Crystal; Space group; System; Theory; Remark; Result; experiment
B4CLaMn; Cmmm, No. 65; -; r²SCAN; -; "density 5.48 g/cm³; decomposition energy (negative if stable) 188 meV/atom; cohesive energy E_c 6.00 eV atom⁻¹; Fermi-level density of states 0.26 per eV per atom"; -
ThIn; Fd-3m; -; GGA-PBEsol; -; "density 10.42 g/cm³; Fermi-level density of states 1.20 per eV per atom"; -
Bi3O2S3; I4/mmm, No. 139; -; r2SCAN+rVV10; -; calculated E_gap 0.5 eV; -
AuCsF4; I4/mcm, No. 140; -; HSE; -; calculated minimum direct energy gap 4.83 eV; -
B6TiV2; P6/mmm, No. 191; -; GGA-PBE; -; E_f -0.9 eV atom⁻¹; -
ScNi3N; Pm-3m; -; r²SCAN; -; E_f -0.3 eV atom⁻¹; -
AuNa2Sb; Cmcm, No. 63; -; HSE06 with spin-orbit coupling; -; HSE06 lowest direct band gap minus fundamental band gap, both including spin–orbit coupling 0.07 eV; -
Ca2Mg(BO3)2; C2/m; -; r2SCAN+rVV10; -; E_f -3.1 eV atom⁻¹; -
F4MnNa; P21/c, No. 14; -; r²SCAN; the magnetic order is undecided; "maximum magnetic moment on an individual atom 3.23 Bohr magnetons; μ_0M_s 0.60 T; ferromagnetic stabilization energy relative to the lowest competing magnetic order 0.0 meV per magnetic atom"; ordered moment = 3.5 μB (for Mn, 4 K, neutron powder diffraction)
Li3EuAg2; P6/mmm; -; GGA-PBE; -; volume 21 Å^3/atom; -
BrClPt; Pmn21, No. 31; -; r2SCAN+rVV10; -; volume 24 Å^3/atom; -
FO4PTe; Cc, No. 9; -; DD-r2SCANH with spin-orbit coupling; -; calculated E_gap 7.8 eV; -
Ho5Pd2Bi; I4/mcm; -; r²SCAN; -; "density 10.14 g/cm³; decomposition energy (negative if stable) 0 meV/atom; Fermi-level density of states 0.69 per eV per atom"; -
La2O8SbTa; C2, No. 5; -; GGA-PBEsol; -; volume 14 Å^3/atom; -
CoF4Fe2O2; P21, No. 4; -; a test of r2SCAN+U's magnetic order (no splitting calculated); -; mean AM spin splitting at the HSE06 level 0.000 eV; -
chalcopyrite CuFeS2; -; transition: Néel; r2SCAN fit to orders, Monte Carlo; -; T_N from exchange constants fitted to spin-configuration energies 866 K; Néel temperature = 815 K
AuNa3O4V2; P-3m1, No. 164; -; GGA-PBE; -; "density 5.83 g/cm³; decomposition energy (negative if stable) 107 meV/atom; cohesive energy E_c 4.62 eV atom⁻¹; Fermi-level density of states 0.45 per eV per atom"; -
Ga4LaNb2; I4/mmm, No. 139; no spin; r²SCAN; -; E_f -0.5 eV atom⁻¹; -
BNbNi; Cmcm, No. 63; compare: mixture; GGA-PBEsol; -; "PBEsol equilibrium volume 10.93 Å^3/atom; energy of formation ΔE_f (GGA-PBEsol) -0.621 eV atom⁻¹"; volume = 11.41 Å³/atom (diffraction)
Ba2O9Ti5; Pmm2, No. 25; -; r2SCAN+U; -; E_f -3.1 eV atom⁻¹; -
I6PdPt2; P-1, No. 2; -; r2SCAN+rVV10; -; volume 32 Å^3/atom; -
NbOCl2; C2/m; -; GGA-PBE; -; volume 24 Å^3/atom; -
Be7Cu2Te8; Imm2, No. 44; -; r²SCAN; -; total magnetic moment per atom 0.0 μ_B/atom; -
alpha-Cl9Cs3Sb2; P-3m1, No. 164; -; HSE; -; calculated E_gap 2.9 eV; optical gap = 2.86 eV (295 K, UV-vis absorption)
AgGaTe2; P-4m2, No. 115; -; QSGW with the vertex; -; "fundamental gap from vertex-corrected quasiparticle self-consistent GW 0.81 eV; minimum vertical gap E_g,dir at the vertex-corrected QSGW level 0.81 eV"; AgGaTe2 (chalcopyrite, I-42d): band gap = 1.32 eV (298 K, direct)
LiSe2Tl; P-3m1, No. 164; -; r²SCAN; -; E_f -0.6 eV atom⁻¹; -
Lu2YPt2; Pnma; -; r²SCAN; -; "density 11.63 g/cm³; decomposition energy (negative if stable) 52 meV/atom; cohesive energy E_c 5.97 eV atom⁻¹; Fermi-level density of states 0.56 per eV per atom"; -
MnTiV; Cmcm, No. 63; -; r²SCAN; -; volume 14 Å^3/atom; -
PSrTl; P63/mmc, No. 194; -; r²SCAN; -; total magnetic moment per atom 0.0 μ_B/atom; -
In2MnP4Sn; I-4, No. 82; -; r²SCAN; -; E_f -0.3 eV atom⁻¹; -
spinel CoMn2O4; -; -; r2SCAN+U; the magnetic order is undecided; "maximum magnetic moment on an individual atom 3.33 Bohr magnetons; μ_0M_s 0.00 T; ferromagnetic stabilization energy relative to the lowest competing magnetic order -57 meV per magnetic atom"; CoMn2O4 (spinel): saturation moment per atom = 0.014 μB (4 K)
CrF5V; C2/c, No. 15; -; r2SCAN+U+rVV10; -; E_f -3.0 eV atom⁻¹; -